Computed values

Crystal & Space group & System & Method & Remark & Highest-frequency Γ mode without LO–TO splitting [1/cm] & experiment \\
\hline
hexagonal intermetallic CuAl & #187 & - & DFT-PBE & without LO-TO splitting & 304 & - \\
C15 BiAu$_2$ & - & under 6 GPa pressure & DFT-PBEsol & without LO-TO splitting & 210 & - \\
tetragonal AlBAs$_2$ & #115 & - & DFT-PBEsol & without LO-TO splitting & 604 & - \\
trigonal palladium ditelluride (PdTe$_2$) & #164 & (0001)-plane biaxial strain: +2.4% & DFT-r2SCAN & without LO-TO splitting & 168 & - \\
delafossite copper(I) gallium oxide & - & under 10 GPa pressure & DFT-PBEsol & without LO-TO splitting & 754 & CuGaO2 (rhombohedral delafossite, R-3m) at ambient pressure: highest zone-centre phonon 729 cm⁻¹ (Raman spectroscopy) \\
rhombohedral scandium indium aluminum nitride ScInAl$_2$N$_4$ & #160 & - & DFT-PBEsol & without LO-TO splitting & 708 & - \\
CsCl-type caesium bromide & #221 & - & DFT-PBEsol & without LO-TO splitting & 69 & highest zone-centre phonon 76.39 cm⁻¹ (measured phonon dispersion) \\
beta-sodium azide & - & - & PET-OMAD-S (machine-learned potential) & without LO-TO splitting & 2196 & - \\
δ-titanium dihydride & - & - & DFT-PBEsol & without LO-TO splitting & 1313 & - \\
trigonal Al$_3$PAs$_2$ & #156 & (10$\bar{1}$0)-plane biaxial strain: +2% & DFT-PBEsol & without LO-TO splitting & 410 & - \\
AuCuIn & F-43m & - & DFT-PBEsol & without LO-TO splitting & 158 & - \\
tetragonal intermetallic TaCo$_2$Ag & #123 & - & MACE-MPA-0 (machine-learned potential) & without LO-TO splitting & 237 & - \\
rhombohedral copper indium selenide (CuInSe$_2$) & #166 & - & DFT-PBE & without LO-TO splitting & 300 & CuInSe2 (I-42d): highest zone-centre phonon 212 cm⁻¹ (unpolarised far-infrared reflectivity) \\
hexagonal vanadium diboride & - & - & DFT-PBE & without LO-TO splitting & 914 & - \\
rhombohedral lead magnesium selenide PbMgSe$_2$ & #166 & - & DFT-PBEsol & without LO-TO splitting & 221 & - \\
TiTaRu2 & P4/mmm & - & MACE-MPA-0 (machine-learned potential) & without LO-TO splitting & 269 & - \\
Cu2RhAg & P3m1 & - & DFT-r2SCAN & without LO-TO splitting & 248 & - \\
tetragonal intermetallic TiRuNiAl & #99 & - & DFT-PBEsol & without LO-TO splitting & 411 & - \\
tetragonal WSiAs & #129 & - & DFT-PBEsol & without LO-TO splitting & 454 & - \\
tetragonal intermetallic LaRuGa & #129 & - & DFT-r2SCAN & without LO-TO splitting & 229 & - \\
CrB-type niobium monoboride & - & - & SevenNet-0 (machine-learned potential) & without LO-TO splitting & 582 & - \\
cubic ordered RuGe$_{0.5}$Si$_{0.5}$ & #225 & - & SevenNet-0 (machine-learned potential) & without LO-TO splitting & 170 & - \\
hexagonal potassium tin phosphide KSnP & #186 & - & PET-OMAD-S (machine-learned potential) & without LO-TO splitting & 302 & - \\
tetragonal ZrAlCSi & #123 & - & DFT-PBEsol & without LO-TO splitting & 475 & - \\
B2 rhodium aluminide & #221 & - & DFT (LDA) & without LO-TO splitting & 294 & - \\
c-elemental silicon & - & under 2 GPa pressure & DFT-PBE & without LO-TO splitting & 513 & Si (diamond cubic, Fd-3m) at ambient pressure: highest zone-centre phonon 520.4 cm⁻¹ (Raman spectroscopy) \\
Ir3Rh & P-6m2 & - & DFT-PBEsol & without LO-TO splitting & 224 & - \\
Nb3MoN4 & P-6m2 & - & DFT-PBEsol & without LO-TO splitting & 659 & - \\
tetragonal GeS2 & I-42d & - & DFT-PBEsol & without LO-TO splitting & 396 & - \\
InCl & Cmcm & - & PET-OMAD-S (machine-learned potential) & without LO-TO splitting & 131 & - \\
hexagonal lutecium (Lu) & #194 & (0001)-plane biaxial strain: +3% & DFT-r2SCAN & without LO-TO splitting & 130 & - \\
cubic intermetallic WNbMo$_2$ & #225 & - & DFT-PBEsol & without LO-TO splitting & 250 & - \\